PBEsol+U, on the crystal relaxed again in that gives manganosite (manganese(II) oxide) a maximum Gamma-point phonon wavenumber with the LO-TO correction of 507 cm⁻¹ and an ωLO(q → 0) of 507 cm⁻¹. Experimentally, MnO (Fm-3m) has a zone-centre LO phonon of 552 cm⁻¹ (infrared reflectivity oscillator fit).

hybrid DFT (HSE06) predicts that trimanganese silicide (Mn₃Si) (Fm-3m) has a net magnetic moment μ of 0.93 Bohr magnetons per atom.

vdW-DF3-opt2 predicts that CsCl-type HfRh has a cell length a of 3.244 angstrom. Experimentally, HfRh (Pm-3m) has a = 3.227 Å (diffraction).

HSEsol predicts that Ge₂Na₂S₆Zn (Cc) has a cell volume per atom of 22.9 Å3/atom. Measurements on Ge2Na2S6Zn (Cc) find a volume of 22.68 Å³/atom (293 K, diffraction).

r2SCAN-L gives antimony sulfobromide (SbSBr) (Pnma) a cell volume per atom of 28.2 Å3/atom. In the lab, it shows a volume of 26.01 Å³/atom (diffraction).

PBE0 predicts that GaHfNi₂ (Fm-3m) has an E_f of -0.58 eV per atom.

DFT (LDA) predicts that ferberite (FeWO4) (P2/c) (remark: in its own antiferromagnetic order) has a net magnetic moment μ of 0.00 Bohr magnetons per atom.

rev-vdW-DF2 predicts that Cr₅Ge₃ (I4/mcm) has a spin moment at the Cr site of 0.71 μB.

vdW-DF2 gives 1T-TiS2 (P-3m1) a cell length a of 3.521 angstrom and a lattice parameter c of 5.968 angstrom. When TiS2 (P-3m1) is measured, a = 3.408, c = 5.7 Å (hexagonal).

r2SCAN+D3 gives cubic scandium fluoride a calculated E_gap of 7.01 eV.

revPBE predicts that S₄TaTl₃ (I-43m) has an E_f of -0.70 eV per atom.

vdW-DF2 predicts that CuDyGe (P6₃mc) has an E_f of -0.59 eV per atom.

RPBE gives KCu3S2 (C2/m) an E_f of -0.42 eV per atom.

revPBE+D3 predicts that rhombohedral tetracesium lead hexabromide has a calculated E_gap of 3.99 eV. Experiment gives it an optical gap of 3.9 eV (Pb2+ A-band transition energy).

r2SCAN+D3 gives ZrTe3O8 (Ia-3) (remark: of the electrons alone, at long wavelengths) an optical refractive index of 2.11 and a birefringence magnitude of 0.000.

PBE+D3 gives perite (BiClO₂Pb) a cell length a of 5.658 angstrom, a b-axis lattice constant of 12.348 angstrom and a lattice parameter c of 5.608 angstrom. Measurements on it find a = 5.627, b = 12.425, c = 5.575 Å (diffraction, on the paper's own axes).